First-principles data

K2BeSiS4 (space group P2/c) was studied in r2SCAN, where its magnetization M equals 0.00 μB/atom. Within r2SCAN, As1 Mn1 (space group Fm-3m) is found to have a largest atom-resolved magnetic moment of 3.99 Bohr magnetons, a spontaneous magnetization of 1.30 T, an absolute value of the spin polarization at E_F of 64 % and a lowest energy among non-FM spin configurations, referenced to FM of 41.8 meV per magnetic atom. In the lab, As1 Mn1 (NiAs type, P63/mmc) shows an ordered moment of 3.4 μB (for Mn). In the lab, As1 Mn1 (P63/mmc) shows a saturation magnetisation of 0.84 T (293 K). Within r2SCAN, PrMo6Se8 Chevrel phase is found to have a formation energy of -0.86 eV/atom. Within r2SCAN+D4, P2Te3O14 (space group R-3m) is found to have a magnetization M of 0.00 μB/atom. Ge1 Se1 Sn1 Te1 (space group Pmc2_1) was studied in optB86b-vdW, where its energy barrier for interlayer sliding equals 4.02 meV/Å². Within r2SCAN+U, Cs2 Ni1 O12 W3 (space group R32) is found to have a formation energy of -2.00 eV/atom. VO2(M1) (no spin) was studied in r2SCAN, where its volume per atom equals 9.7 Å³ per atom. Experimentally, VO2 (P21/c) has a volume of 9.79 Å³/atom (diffraction). Ga2 Ge1 Mg1 P4 (space group Pmn2_1) was studied in r2SCAN, where its volumetric mass density equals 3.53 g/cm^3, its formation energy ΔE_cp relative to the most competing phases equals 19 meV/atom and its atomization energy per atom equals 3.55 eV/atom. Within r2SCAN+rVV10, the (110) surface of Mg3ZnTe4 (space group P-43m) (atoms: as cut, against: water) (remark: from the mean of two faces 0.4 eV apart) is found to have a semilocal IP of 5.23 eV and a semilocal EA of 2.82 eV. the (10-11) C1 N1 Ta1 W1 surface (space group P3m1) was studied in r2SCAN, where its surface energy equals 3.14 J m-2. Within DD-r2SCANH with spin-orbit coupling, ordered Mg0.75Hg0.25Se (space group P-43m) is found to have a calculated E_g of 2.76 eV. Ca7MnTaW7O32 (space group P1) was studied in r2SCAN+U+rVV10, where its volume per atom equals 12.5 Å³ per atom. Within the study of doping limits (r2SCAN+rVV10, against HSE06's band edges), Se3 Y2 (space group Pnma) is found to have a VBM-referenced Fermi energy at the hole-doping limit of -0.16 eV and an n-type dopability limit below the conduction-band minimum (CBM) of -1.31 eV. Within r2SCAN, TaNbSb (space group P4/nmm) is found to have a volumetric mass density of 10.94 g/cm^3, a formation energy ΔE_cp relative to the most competing phases of 105 meV/atom, an atomization energy per atom of 5.82 eV/atom and a total density of states (TDOS) at E_F of 0.56 per eV per atom. Within r2SCAN, Al1 O6 Sb1 Si1 (space group P4_2nm) is found to have a volume per atom of 9.3 Å³ per atom. As2 Hf1 O12 Sc2 Si1 (space group Imma) was studied in r2SCAN, where its bulk modulus equals 180 GPa. Hf3 In1 Ni1 Pt2 Sb1 Sn1 (space group Imm2) was studied in PBEsol, where its volumetric mass density equals 12.25 g/cm^3 and its formation energy ΔE_cp relative to the most competing phases equals 46 meV/atom. Within r2SCAN, C1 Ca3 Zn1 (space group Pm-3m) is found to have a volumetric mass density of 2.55 g/cm^3, a formation energy ΔE_cp relative to the most competing phases of 296 meV/atom, an atomization energy per atom of 2.97 eV/atom and a total density of states (TDOS) at E_F of 0.62 per eV per atom. Within r2SCAN, the (010) wolframite-type GaTaO4 surface (space group P2/c) (on: cation) is found to have an energy change upon H2O adsorption on a metal or metalloid ion of -0.96 eV, an energy change upon NH3 adsorption on a metal or metalloid ion of -1.14 eV and an adsorption energy difference (H2O minus NH3) at a metal or metalloid cation site of 0.18 eV. Within r2SCAN, Hf1 Pt5 Sc1 (space group P4/mmm) is found to have a formation energy of -0.97 eV/atom. Ge2 N1 V2 (space group P6_3/mmc) was studied in r2SCAN, where its formation energy equals -0.56 eV/atom. Al1 Hf2 Mg1 N4 (space group P4/mmm) was studied in r2SCAN, where its shear modulus equals 180 GPa and its Young modulus equals 434 GPa. MgZn2O3 (space group Cmc21) was studied in r2SCAN, where its magnetization M equals 0.00 μB/atom. the (0001) Hf2 In1 S6 Zr1 surface (space group P-31m) was studied in r2SCAN+rVV10, where its surface energy equals 0.14 J m-2.